1. Cr3Si-type OsNb$_3$: r²SCAN calculated band-gap energy 0.00 eV; vs experiment: band gap = 0 eV (A15, a metal, no gap)
2. La2Pd4GaAl3 in P-4m2: r²SCAN calculated band-gap energy 0.00 eV
3. Mn$_3$TeS$_8$ in R$\bar{3}$m: HSE calculated band-gap energy 0.00 eV
4. TiBiSbO$_6$ in P312: GW (G0W0@r²SCAN) calculated band-gap energy 3.55 eV
5. C$_{12}$H$_{18}$N$_2$O$_3$S in P$\bar{1}$: HSE calculated band-gap energy 4.97 eV
6. PaPb$_2$Cl$_8$ in C2/m: HSE calculated band-gap energy 2.95 eV
7. IrBa$_3$O$_7$ in P4/mbm: HSE calculated band-gap energy 0.26 eV
8. NdFr$_3$Sb$_2$O$_6$ in P$\bar{3}$m1: HSE (remark: 4f levels left out) calculated band-gap energy 3.88 eV
9. V$_2$CoBaNa$_2$O$_8$ in P$\bar{3}$: HSE calculated band-gap energy 3.68 eV
10. La10Bi8O27 in P1: r²SCAN calculated band-gap energy 1.64 eV
11. NaRhF4 in P21/c: HSE calculated band-gap energy 3.38 eV
12. K3NaCe2O6 in C2/m: HSE calculated band-gap energy 4.34 eV
13. RuK$_3$O$_5$ in P3$_1$21: HSE calculated band-gap energy 1.79 eV
14. Ca2SeS in P4/mmm: HSE calculated band-gap energy 3.18 eV
15. Sr$_3$Fe$_2$CmO$_8$ in Amm2: HSE calculated band-gap energy 1.01 eV
16. UBi$_3$K$_3$Se$_8$ in R$\bar{3}$m: HSE calculated band-gap energy 2.10 eV
17. monoclinic ZrO$_2$ in P2$_1$/c: HSE calculated band-gap energy 5.21 eV; vs experiment: band gap = 5.5 eV
18. CsPO$_3$ in Pnma: r²SCAN calculated band-gap energy 5.60 eV
19. TlSbO$_4$ in Cmmm: r²SCAN calculated band-gap energy 0.34 eV
20. ZnCdMg$_2$Se$_4$ in I$\bar{4}$2m: GW (G0W0@r²SCAN) calculated band-gap energy 3.30 eV
21. SnZnSbAs in R3m: HSE calculated band-gap energy 0.42 eV
22. Ti$_3$PS$_3$ in I4$_1$32: HSE calculated band-gap energy 0.18 eV
23. CdRb$_2$GeBr$_6$ in R$\bar{3}$: HSE calculated band-gap energy 2.19 eV
24. CeCsTeCl$_2$ in Cmcm: HSE calculated band-gap energy 1.90 eV
25. Ac$_2$SeSF$_2$ in P$\bar{3}$m1: r²SCAN calculated band-gap energy 2.70 eV
26. Eu2ScMoO6 in P21/c: HSE calculated band-gap energy 0.08 eV
27. InAg$_3$Ca$_4$ in R$\bar{3}$m: r²SCAN calculated band-gap energy 0.00 eV
28. HgFr$_2$Cl$_2$F$_2$ in I4/mmm: r²SCAN+rVV10 calculated band-gap energy 2.67 eV
29. Pb(NH3)2Cl2 in C2/m: HSE calculated band-gap energy 4.24 eV
30. InPd in C2/m: r²SCAN calculated band-gap energy 0.00 eV; vs experiment: InPd (B2, Pm-3m): band gap = 0 eV (a metal, no gap)
31. Ti$_2$MnSbO$_8$ in Cmmm: HSE calculated band-gap energy 2.62 eV
32. VUCsO$_6$ in P2$_1$/c: HSE calculated band-gap energy 3.91 eV